{"compound": "β-TiCu₄", "system": "(100)-oriented surface, d_slab = 4.5 Å", "method": "HSE", "calculated E_gap [eV]": 0.00}
{"compound": "BaMgAgGe₂", "space_group": "I4̄m2, No. 119", "system": "(100)-oriented surface, d_slab = 6.8 Å", "method": "r2SCAN+SOC", "calculated E_gap [eV]": 0.00}
{"compound": "Pd₅Zn₄Al", "space_group": "P4/mmm, No. 123", "system": "(101)-oriented surface, d_slab = 9.0 Å", "method": "HISS", "calculated E_gap [eV]": 0.00}
{"compound": "La₆SbBi₃As₂", "space_group": "C2, No. 5", "method": "GGA-PBEsol", "calculated E_gap [eV]": 0.00}
{"compound": "Ba₅Ga", "space_group": "P4/mmm, No. 123", "system": "(110)-oriented surface, d_slab = 5.8 Å", "method": "HSE", "calculated E_gap [eV]": 0.00}
{"compound": "FeCoPt₄Ni₂", "space_group": "I4/mmm, No. 139", "system": "(100)-oriented surface, d_slab = 5.7 Å", "method": "HSE", "calculated E_gap [eV]": 0.00}
{"compound": "ordered Nb₂Se₁.₅S₁.₅", "space_group": "Pm, No. 6", "method": "HISS+SOC", "calculated E_gap [eV]": 0.00}
{"compound": "Hf₂Ta₂C₃", "space_group": "C2/m, No. 12", "method": "HSE", "calculated E_gap [eV]": 0.00}
{"compound": "KAgReCl6", "space_group": "P312", "method": "r2SCANh", "remark": "doubtful", "calculated E_gap [eV]": 2.48}
{"compound": "BaSr3Mg2Si4O14", "space_group": "Cm", "method": "DD-RSH-CAM", "calculated E_gap [eV]": 8.58}
{"compound": "ZrTa₂MoS₈", "space_group": "Pmm2, No. 25", "method": "HSE06+D3(BJ)", "calculated E_gap [eV]": 0.00}
{"compound": "CoIrCu₄In₆", "space_group": "C2/m, No. 12", "method": "HSE", "calculated E_gap [eV]": 0.00}
{"compound": "HfAu₂Zn", "system": "(110) thin film, ~9 Å thick, outermost Hf replaced by Mn", "method": "GGA-PBEsol", "calculated E_gap [eV]": 0.00}
{"compound": "Rh₂CuAl₃", "space_group": "P2/m, No. 10", "method": "MS-PBEl", "calculated E_gap [eV]": 0.00}
{"compound": "Sr₂ScBiO₆", "space_group": "R3̄, No. 148", "system": "(112̄0)-oriented surface, d_slab = 8.7 Å", "method": "vdW-DF", "calculated E_gap [eV]": 1.36}
{"compound": "CdHg₂S₃", "space_group": "Imm2, No. 44", "system": "(100)-oriented surface, d_slab = 12.4 Å", "method": "HISS", "calculated E_gap [eV]": 1.93}
{"compound": "ordered Ta₀.₅Nb₀.₅C", "space_group": "R3m, No. 160", "system": "(112̄0)-oriented surface, d_slab = 6.2 Å", "method": "HSE", "calculated E_gap [eV]": 0.00}
{"compound": "Fe₂Pt₂Pd₅", "space_group": "C2/m, No. 12", "system": "(010)-oriented surface, d_slab = 7.6 Å", "method": "HSE", "calculated E_gap [eV]": 0.00}
{"compound": "AlPSe3", "space_group": "R3", "system": "sheet, 4 layers", "method": "HSE06+D3(BJ)", "remark": "doubtful: the gap is so narrow that the bands may be crossed or inverted", "calculated E_gap [eV]": 0.04}
{"compound": "Y₂Mo₂Ge₂C", "system": "(100) thin film, approximately 9 Å thick, indexed in the ordered unit cell, with Cr on the outermost Mo sites", "method": "GGA-PBEsol", "calculated E_gap [eV]": 0.00}
{"compound": "Co4Ni5", "space_group": "I4/mmm", "system": "(001) surface, 5.2 Å film", "method": "r²SCAN", "calculated E_gap [eV]": 0.00}
{"compound": "MgZn₄Se₄Te", "space_group": "Imm2, No. 44", "system": "(010)-oriented surface, d_slab = 6.1 Å", "method": "r²SCAN", "calculated E_gap [eV]": 1.98}
{"compound": "Ca3Pd2Ag", "space_group": "P4/mmm", "system": "(110) surface, 5.0 Å film", "method": "DFT-LDA", "calculated E_gap [eV]": 0.00}
{"compound": "Pt₅Ni₄", "space_group": "I4/mmm, No. 139", "system": "(110)-oriented surface, d_slab = 5.7 Å", "method": "PBEsol+DMFT", "calculated E_gap [eV]": 0.00}
{"compound": "YTiO₃", "space_group": "R3c, No. 161", "method": "PBEsol+SOC", "calculated E_gap [eV]": 0.00, "lab value": "YTiO3 (Pnma): band gap 0.6 eV (single crystal, 4 K, absorption onset)"}
{"compound": "Cr₂Pt₆B", "system": "(111) thin film, approximately 14 Å thick, indexed in the ordered unit cell, with Mo on the outermost Cr sites", "method": "HSE", "calculated E_gap [eV]": 0.00}
{"compound": "BaSrAgBi", "space_group": "F4̄3m, No. 216", "system": "(110)-oriented surface, d_slab = 11.5 Å", "method": "DFT-LDA", "remark": "doubtful: the gap is so narrow that the bands may be crossed or inverted", "calculated E_gap [eV]": 0.09}
{"compound": "YCuSe₂", "space_group": "P2/m, No. 10", "method": "DD-r2SCANH", "calculated E_gap [eV]": 1.64}
{"compound": "MoRu₄Al₃", "space_group": "I4/mmm, No. 139", "system": "(100)-oriented surface, d_slab = 10.6 Å", "method": "r²SCAN", "calculated E_gap [eV]": 0.00}
{"compound": "CsGeTaS₅", "space_group": "P1̄, No. 2", "system": "(010)-oriented surface, d_slab = 13.2 Å", "method": "HSE12", "calculated E_gap [eV]": 2.40, "lab value": "bulk CsGeTaS5 (triclinic): band gap 1.99 eV"}
{"compound": "K₄BeP₂", "space_group": "R3̄m, No. 166", "system": "(112̄0)-oriented surface, d_slab = 5.5 Å", "method": "HSEsol", "calculated E_gap [eV]": 1.01}
{"compound": "AgCdHgAlTe₄", "space_group": "I4̄, No. 82", "method": "M11", "calculated E_gap [eV]": 5.37}